First-principles data

PBEsol run on RhPt₂Zn₃ in P4/mmm, #123 finished: bulk modulus = 204 GPa
PBEsol run on CsTlSe in P4/nmm, #129 (remark: doubtful) finished: mean electronic relative permittivity = 6.731, long-wavelength refractive index (mean over directions) = 2.595
r²SCAN run on FeCu₄S₄ in I4̄2m, #121, uniaxially strained by +3% along [001] finished: lattice constant a = 5.276 Å, lattice constant c = 10.85 Å, density = 4.822 g/cm³, mean distance to the nearest neighbour = 2.297 Å, shortest distance from S to its first shell of neighbours = 2.292 Å, longest distance from S to its first shell of neighbours = 2.313 Å
r²SCAN run on SiC in Imm2, #44, pressure: 4 GPa finished: lowest optical phonon at the zone centre (negative if imaginary) = 323.6 cm⁻¹, mean lattice thermal conductivity at 300 K = 298.1 W/(m K), mean lattice thermal conductivity at 300 K with a single isotope of each element = 325.0 W/(m K) [experiment: SiC (phase not stated) at ambient pressure: thermal conductivity = 490 W/(m K) (300 K)]
LAK run on CoNiCu₂ in I4̄m2, #119 (remark: doubtful: it includes the strain energy of another functional's geometry) finished: formation energy = 0.14 eV per atom
PET-OMat-S (machine-learned potential) run on CaZnGa₃ in I4̄m2, #119 (remark: without LO-TO splitting) finished: highest zone-center phonon frequency = 228 cm⁻¹
HISS run on RuSi in Pnma, #62, keeping the PtSi lattice finished: density of states within about 0.2 eV of the Fermi level = 0.430 states/eV per atom
HSE06 run on GaAl₂N₃ in P3̄m1, #164 finished: computed band gap = 4.31 eV [experiment: GaAl2N3 (alloy, P63mc): band gap = 4.87 eV (film, optical transmittance and reflectance)]